Simulation summary

At the DFT (r2SCAN) level, CuCd₂GaS₄ [#121] shows a shear modulus G of 24 GPa and an elastic modulus of 65 GPa.
According to r²SCAN+rVV10, Ba₃Sn₂ [#148] has a shear modulus G of 11 GPa and an elastic modulus of 28 GPa.
At the DFT (r2SCAN) level, Zr₅FeSb₃ [#193] shows a shear modulus G of 69 GPa and an elastic modulus of 173 GPa.
At the DFT (r2SCAN) level, NiGe₆₄ [#166] shows a shear modulus G of 53 GPa and an elastic modulus of 128 GPa.
According to r²SCAN+rVV10, KSb₂Se₄ [#2] has a shear modulus G of 9 GPa and an elastic modulus of 25 GPa.
At the r²SCAN+U level, spinel cobalt gallate shows a shear modulus G of 81 GPa and an elastic modulus of 214 GPa.
At the DFT (r2SCAN) level, AlTi2V2N3 [P63/mmc] shows a shear modulus G of 153 GPa and an elastic modulus of 370 GPa.
At the DFT (r2SCAN) level, Y₃Ni₆Ge₂ [#229] shows a shear modulus G of 68 GPa and an elastic modulus of 173 GPa.
According to r²SCAN+rVV10, KCuTiTe₃ [#63] has a shear modulus G of 19 GPa and an elastic modulus of 48 GPa.
At the DFT (r2SCAN) level, Heusler Co₂FeGa shows a shear modulus G of 105 GPa and an elastic modulus of 269 GPa.
According to DFT (r2SCAN), BaNiF4 [Cmc21] has a shear modulus G of 30 GPa and an elastic modulus of 78 GPa.
According to DFT (r2SCAN), Nb₃GaC [#63] has a shear modulus G of 98 GPa and an elastic modulus of 255 GPa.
According to DFT (r2SCAN), Mg₃IrO₆ [#148] has a shear modulus G of 70 GPa and an elastic modulus of 180 GPa.
At the r²SCAN+rVV10 level, Co₂PdNb₄Se₁₂ [#12] shows a shear modulus G of 19 GPa and an elastic modulus of 50 GPa.
According to DFT (r2SCAN), Ca₂Pt₇InP₃ [#119] has a shear modulus G of 51 GPa and an elastic modulus of 139 GPa.
At the r²SCAN+D4 level, HoSbTe₃ [#166] shows a shear modulus G of 16 GPa and an elastic modulus of 39 GPa.
At the DFT (r2SCAN) level, La₁₁V₄O₂₆ [#2] shows a shear modulus G of 41 GPa and an elastic modulus of 106 GPa.
As measured, Ni3Sn4 (C2/m) has a shear modulus of 50 GPa (293 K, from Young's modulus and Poisson's ratio measured in compression) and a Young's modulus of 133.3 GPa (293 K, static compression test). At the r²SCAN+rVV10 level, Ni3Sn4 [C2/m] shows a shear modulus G of 58 GPa and an elastic modulus of 150 GPa.
According to DFT (r2SCAN), V2GaC [P63/mmc] has a shear modulus G of 133 GPa and an elastic modulus of 322 GPa.
According to DFT (r2SCAN), Ti₆Al₂O [#225] has a shear modulus G of 63 GPa and an elastic modulus of 165 GPa.
At the DFT (PBEsol) level, Ag₂HgSiSe₄ [#121] shows a shear modulus G of 15 GPa and an elastic modulus of 41 GPa.
According to DFT (r2SCAN), RbScO₂ [#166] has a shear modulus G of 65 GPa and an elastic modulus of 163 GPa.
According to r²SCAN+rVV10, Y₁₂Sn₅S₂₈ [#1] has a shear modulus G of 28 GPa and an elastic modulus of 74 GPa.
At the DFT (r2SCAN) level, AgPt₂Se₃ [#164] shows a shear modulus G of 22 GPa and an elastic modulus of 59 GPa.
At the DFT (r2SCAN) level, Y₃MnB₇ [#63] shows a shear modulus G of 150 GPa and an elastic modulus of 345 GPa.
According to DFT (r2SCAN), LaHf₃N₅ [#63] has a shear modulus G of 124 GPa and an elastic modulus of 311 GPa.
At the DFT (r2SCAN) level, Ag₂BeSiO₄ [#82] shows a shear modulus G of 45 GPa and an elastic modulus of 123 GPa.
According to DFT (r2SCAN), SrAg2SnS4 [I222] has a shear modulus G of 15 GPa and an elastic modulus of 41 GPa.
According to DFT (r2SCAN), LaNi₂Si [#63] has a shear modulus G of 36 GPa and an elastic modulus of 97 GPa.
According to DFT (r2SCAN), NaPd3B [Pm-3m] has a shear modulus G of 53 GPa and an elastic modulus of 140 GPa.
According to r²SCAN+rVV10, Sc₉Tl₃C₂ [#164] has a shear modulus G of 65 GPa and an elastic modulus of 156 GPa.
According to DFT (r2SCAN), tetragonal strontium tungsten oxide has a shear modulus G of 36 GPa and an elastic modulus of 92 GPa.